DFT results

Calculations on defect chalcopyrite cadmium indium selenide ((100) biaxial strain, ε = +2.4%) with PET-OMAD-S (machine-learned potential) yield a cell volume per atom of 29 Å3/atom.
Calculations on BaSe3 (P-421m) (-1.5% uniaxial strain along [100]) with HSE yield a theoretical energy gap of 1.7 eV. In the lab, unstrained BaSe3 (P-421m) shows a band gap of 1.6 eV (powder, optical absorption edge).
With PET-OMat-S+D3(BJ) (machine-learned potential), we obtain for AlB5N3As3 (C2) a cell volume per atom of 16 Å3/atom.
Calculations on ordered CdS0.5Se0.5 (Pmc21) with HSE yield a theoretical minimum direct energy gap of 1.913 eV.
With r²SCAN, we obtain for ordered Hf0.5Zr0.5O2 (R-3m) (external pressure of 1.5 GPa) a dilatation ΔV/V of -0.552 %.
Calculations on HfMo (Pm-3m) (constrained to the TiMo lattice) with MS2 yield a density of states within about 0.2 eV of the Fermi energy of 1.432 states/eV per atom and a mean carrier speed at the Fermi energy of 5.131 10⁵ m/s.
With r2SCAN+D3(BJ), we obtain for Nb2Mo3 (C2/m) (uniaxially strained by -1% along [100]) a density of states within about 0.2 eV of the Fermi energy of 0.521 states/eV per atom.
Calculations on ordered KTa0.5Nb0.5O3 (R3m) ((0001) biaxial strain, ε∥ = +4.5%, ε⊥ = 0) with HSE yield a theoretical energy gap of 4.1 eV. Experimentally, unstrained KTa0.5Nb0.5O3 (alloy) has a band gap of 3.6 eV.
With vdW-DF, we obtain for SnGe3Te4 (Pm) (-3% biaxial strain in the (001) plane, other dimensions held) (remark: doubtful) a density of states within about 0.2 eV of the Fermi energy of 0.082 states/eV per atom.
Calculations on LaLuAl2O6 (I-42m) with r2SCAN+rVV10 yield an orientationally averaged effective hole mass (harmonic average) of 1.134 m_e.
With GGA-PBE, we obtain for ordered Sn0.125Si0.875C (P3m1) a CBM effective mass of 0.39 m_e.
Calculations on a sheet of SbInSe2Te (+0.5% biaxial strain in its plane) with WC (remark: doubtful: the gap is so narrow that the bands may be crossed or inverted) yield a theoretical minimum direct energy gap of 0.133 eV.
With GGA-PBE, we obtain for Fe7Pd (Cmmm) a cell volume per atom of 12 Å3/atom.
With SevenNet-0 (machine-learned potential), we obtain for La3Au4 (R-3) a bulk modulus B of 67 GPa.
Calculations on Mo2TaNbO8 (Cmm2) (-4.5% biaxial strain in the (001) plane) with DFT-LDA (remark: doubtful) yield an elastic strain energy of 52.99 meV/atom.
Calculations on ordered Si0.5Ge0.5 (Imm2) with SevenNet-0 (machine-learned potential) (remark: without LO-TO splitting) yield a maximum zone-center phonon frequency (no LO-TO splitting) of 382 1/cm. As measured, Si0.5Ge0.5 (diamond-type random alloy, Fd-3m) has a highest zone-centre phonon of 490 cm⁻¹ (film, 300 K, Raman scattering).